Calculated properties

ZnAs (space group P21/c) | HSE06 hybrid DFT | mean atomic volume: 20.8 Å^3/atom; vs expt.: ZnAs (Pbca): volume = 19.46 Å³/atom (100 K, diffraction)
Ga2TeSe2 (space group Pmmn) | HSE06+D3 | mean atomic volume: 26.1 Å^3/atom; vs expt.: Ga2TeSe2 (I41md): volume = 28.26 Å³/atom (diffraction)
Ni5Ge4O13 (space group C2) | r2SCAN+U | mean atomic volume: 11.4 Å^3/atom
Cu2YGdO4 (space group P-3m1) | r2SCAN meta-GGA | mean atomic volume: 15.7 Å^3/atom